When the (10-10) surface of NiAs-type SnCu (P63/mmc) (14.6 Å film) is calculated with DFT (PBE), the surface energy is 0.74 J/m2.
When a (100) slab of LiCuO2 (C2/m, monoclinic) (5.0 Å film) is calculated with WC, the IP is 6.08 eV.
When Cu3Ni (Pm-3m, cubic) is calculated with MACE-MPA-0 (machine-learned potential), the volume is 11.7 A^3/atom.
When TiNbSi2 (Cmmm, orthorhombic) is calculated with DFT (PBEsol), the density of states within about 0.2 eV of the Fermi energy is 0.537 states/eV per atom and the ⟨vF⟩ is 4.232 10⁵ m/s.
We ran SevenNet-l3i5 (machine-learned potential) on ScInO3 (R32) and found that its stiffness matrix element C44 is 65.43 GPa, its Hill-averaged Poisson ratio is 0.326, its longitudinal acoustic velocity (polycrystalline average) is 6.752 km/s, its transverse wave speed cT in a polycrystalline solid is 3.434 km/s and its θD^el is 492.0 K.
When a (100) slab of YCuCoP2 (I-4m2, tetragonal) (3.9 Å film) is calculated with DFT (PBE) (remark: doubtful), the density of states within about 0.2 eV of the Fermi energy is 0.406 states/eV per atom.
When a (010) slab of rammelsbergite (nickel diarsenide) (11.5 Å film) is calculated with DFT (PBEsol), the calculated bandgap is 0.00 eV. As measured, bulk NiAs2 (β, rammelsbergite, marcasite type, Pnnm) has a band gap of 0.05 eV (ceramic, thermal gap, approximate, from data at 400-500 K, resistivity vs temperature).
We ran DFT (PBE) on a 2D slab of WMoSe3Te (C2/m, monoclinic) (1 layer) (remark: doubtful) and found that its electron affinity (EA) is 3.84 eV.
We ran DFT (LDA) on a 2D slab of MoSeTe (Pm, monoclinic) (1 layer) and found that its electron affinity (EA) is 3.92 eV.
When a (100) slab of dilithium cyanamide (I4/mmm, tetragonal) (3.7 Å film) is calculated with DFT (PBE), the avg. NN distance rNN is 1.536 Å, the height difference between the highest and lowest nuclei in the film is 1.659 Å and the minimum interatomic distance is 1.237 Å.
When a (11-20) slab of GaAl3As4 (P-3m1, trigonal) (9.3 Å film) is calculated with DFT (PBEsol), the avg. NN distance rNN is 2.462 Å, the height difference between the highest and lowest nuclei in the film is 9.810 Å and the minimum interatomic distance is 2.386 Å.
When the (100) surface of MnCoAs (Pmm2) (12.4 Å film) is calculated with PET-OMat-S (machine-learned potential), the surface energy is 1.13 J/m2.
We ran DFT (PBEsol) on TiVO4 (Cmmm, orthorhombic) (remark: doubtful: the average over energy may be far from the value at the Fermi level itself, and can even change the other way) and found that its density of states within about 0.4 eV of the Fermi energy is 0.432 states/eV per atom and its spin polarisation of the electronic states near the Fermi level is 86.29 %.
We ran PBE+D3(BJ) on TaPtAs2Br2 (Pm, monoclinic) and found that its volume is 22.3 A^3/atom.
When lithium gallium diselenide (R3m, rhombohedral) is calculated with DFT (PBE), the volume is 24.2 A^3/atom. In experiments on LiGaSe2 (Pna21), the volume is 22.98 Å³/atom (diffraction).
We ran PBE+D3(BJ) on a neutral Cl vacancy in Zn2NCl (P3m1) (under +2% of biaxial strain in the (0001) plane (on the ordered crystal's own axes), 36-atom cell) (remark: doubtful: the moment doesn't fit the electron count, so bands are partly filled on this k-mesh) and found that its net spin magnetisation per cell is 0.555 μB and its largest on-site spin moment is 0.044 μB.
When a neutral missing magnesium atom (10-fold site) in Mg6As2BiSb (Fmm2, orthorhombic) (30-atom cell, from the pure elements) is calculated with RPBE (remark: doubtful: it includes the strain energy of another functional's geometry), the formation energy is 0.89 eV.
When a (001) slab of maslovite (PtBiTe) (13.5 Å film) is calculated with optB88-vdW (remark: doubtful: it includes the strain energy of another functional's geometry), the surface energy is 0.56 J/m2.
When a nitrogen-on-carbon substitution in ScCrC2 (P63/mmc, hexagonal) (1 in 16) is calculated with PET-MAD-S 1.6 (machine-learned potential), the ΔE_sub is -0.62 eV.
We ran DFT (PBE) on a (11-20) slab of Si2CGe (R3m, rhombohedral) (3.6 Å film) and found that its electron affinity (EA) is 4.13 eV.
We ran DFT (PBE) on a molybdenum-on-hafnium substitution (next to 3 C and 3 N) in Hf2ZrCN2 (P3m1, trigonal) (1 in 8) and found that its ΔE_sub is 2.46 eV.
When a sheet of Cd4IBr5Cl2 is calculated with DFT (PBE) (remark: doubtful), the electron affinity (EA) is 4.03 eV.
When a neutral oxygen interstitial in Fe2TeSO8F2 (C2, monoclinic) (28-atom cell, from the pure elements) is calculated with DFT (r2SCAN) (remark: doubtful: it includes the strain energy of another functional's geometry), the formation energy is 2.04 eV.
We ran PBE+D3(BJ) on neutral bismuth on the tellurium site (3-fold site) in Bi2Sb2Se3Te3 (P-1, triclinic) (30-atom cell, from the pure elements) and found that its formation energy is 0.60 eV.
When a (11-20) slab of 6R-calcium disilicide (R-3m, rhombohedral) (7.8 Å film) is calculated with PET-OMat-S (machine-learned potential), the surface energy is 0.87 J/m2.
When a gold-on-cobalt substitution in CoAl6 (I4/mmm, tetragonal) (1 in 5) is calculated with DFT (LDA) (remark: doubtful: it includes the strain energy of another functional's geometry), the ΔE_sub is 1.06 eV.
We ran DFT (PBEsol) on the (110) surface of RuCo3Al4 (P4/mmm) (4.1 Å film) and found that its surface energy is 2.55 J/m2.
We ran DFT (PBE) on a (001) film of CrB (about 7 Å thick, with Fe for the outermost Cr) and found that its work function is 4.75 eV.
We ran DFT (PBE) on a (0001) film of Pt2Rh (about 14 Å thick ({111} on the underlying cubic axes), with Ir for the outermost Pt) and found that its density of states within about 0.2 eV of the Fermi energy is 1.667 states/eV per atom.
We ran DFT (r2SCAN) on a (11-20) slab of SnSi2Ge3 (P3m1, trigonal) (8.0 Å film, hydrogen-capped) and found that its IP is 4.67 eV.
We ran DFT (PBEsol) on a hafnium-on-niobium substitution in Li2TaNbO6 (R3, rhombohedral) (1 in 4) and found that its length of lattice vector a is 5.224 Å, its unit-cell parameter c is 14.17 Å, its average distance from the dopant site to its 6 nearest neighbors is 2.072 Å and its relative change in mean atomic volume is 0.791 %.
We ran DFT (PBEsol) on a 2D slab of BiSb3Te6 and found that its length of lattice vector a is 4.261 Å, its lattice parameter b is 7.393 Å, its avg. NN distance rNN is 3.009 Å, its geometric thickness (center to center of the outermost atoms) is 7.410 Å and its avg. distance from Te to its 3 NNs is 3.045 Å.